According to r²SCAN, Sr2H3Br in P-3m1 has a cell volume per atom of 18 Å³ per atom. According to r2SCAN+U, CeCmCl5 in P21/m, monoclinic has a cell volume per atom of 27 Å³ per atom. According to r²SCAN, Ca2Mg in I4/mmm has a cell volume per atom of 35 Å³ per atom. According to r²SCAN, Nb2Co12As7 in P-6, hexagonal has a cell volume per atom of 13 Å³ per atom. According to r²SCAN, La12Ga5Al in Immm, orthorhombic has a cell volume per atom of 32 Å³ per atom. According to r²SCAN, La4IrAl in F-43m, cubic has a cell volume per atom of 30 Å³ per atom. According to r2SCAN+rVV10, Rb2Ce2USe6 in C2/m, monoclinic has a cell volume per atom of 35 Å³ per atom. At the r²SCAN level, Sr2Cu4AlSi3 in P-4m2, tetragonal shows a cell volume per atom of 18 Å³ per atom. According to r2SCAN+U, Y3Mn2Sb3O14 in R-3m, rhombohedral has a cell volume per atom of 12 Å³ per atom. According to r2SCAN+rVV10, C3H10N2O5 in Pna21 has a cell volume per atom of 8 Å³ per atom. Experimentally, it has a volume of 8.29 Å³/atom (295 K, diffraction). At the r²SCAN level, LiZnRhF6 in P42nm, tetragonal shows a cell volume per atom of 11 Å³ per atom. According to r2SCAN+rVV10, Hg3Tl4S2 in C2/m, monoclinic has a cell volume per atom of 28 Å³ per atom.